Computed values

Compound; Symmetry; measured; Functional; Cell volume per atom [Å³/atom]
tetragonal InTe; I4/mcm; InTe (Fm-3m): volume = 29.22 Å³/atom (diffraction); PET-OMat-S (machine-learned potential); 33.8